| Crystal | Space group | System | Method | Remark | Result | measured |
|---|---|---|---|---|---|---|
| vanadium monotelluride | #63 | - | MACE-MPA-0 (machine-learned potential) | - | volume 22.0 Å³/atom | VTe (P63/mmc): volume 20.61 Å³/atom (diffraction) |
| TiCu2Al | P4/mmm | - | DFT (PBE) | without LO-TO splitting | highest zone-center phonon 321 cm-1 | - |
| Bi₂AuAgK₄ | #12 | (100) plane strained biaxially by +0.5% | r2SCAN meta-GGA | - | lattice constant a 8.184 Å; lattice constant b 10.71 Å; lattice constant c 6.502 Å; density 5.121 g/cm³; mean distance to the nearest neighbour 3.199 Å; shortest distance from Au to its first shell of neighbours 2.762 Å | - |
| SnSi₃O₈ | #12 | (100) plane strained biaxially by +1% | GLLB-SC | - | calculated smallest direct gap 5.874 eV | - |